First-principles data

crystal, symmetry, case, functional, result, expt.
BaCaAu₄Bi₂, No. 166, -, r²SCAN+rVV10, field gradient's asymmetry (Ba) 0.00; quadrupole coupling size (Ba) 0.255 MHz; highest NQR line (Ba) 0.127 MHz, -
Rb₃KHg₂F₉, No. 164, -, r²SCAN, quadrupole coupling size (Hg) 38.8 MHz; highest NQR line (Hg) 19.4 MHz, -
CaPdAuGe₂, No. 119, 197Au Mössbauer resonance, r²SCAN, quadrupole splitting (Au) 0.39 mm/s; field gradient Vzz (Au) 3.63 ×10²¹ V/m²; field gradient's asymmetry (Au) 0.00, -
ThCo₂Sn₂, No. 129, -, r²SCAN + spin-orbit coupling, magnetic anisotropy constant 0.44 MJ/m³; magnetic anisotropy energy 0.14 meV per magnetic atom, -
VCrB₄, No. 191, -, r²SCAN + spin-orbit coupling, magnetic anisotropy constant -0.20 MJ/m³; magnetic anisotropy energy -0.057 meV per magnetic atom, -
Fr₈I₃Br₄, No. 12, -, r²SCAN+rVV10, spin polarisation at Fermi level 87 %, -
BaCrO₄, No. 62, at the r²SCAN equilibrium geometry, evGW0, computed band gap 5.54 eV, "band gap = 2.63 eV (powder, UV-visible diffuse reflectance)"
Ti₂Ta₂Ir, No. 139, -, r²SCAN, field gradient Vzz (Ir) -23.9 ×10²¹ V/m²; field gradient's asymmetry (Ir) 0.00; quadrupole coupling size (Ir) 471 MHz; highest NQR line (Ir) 236 MHz, -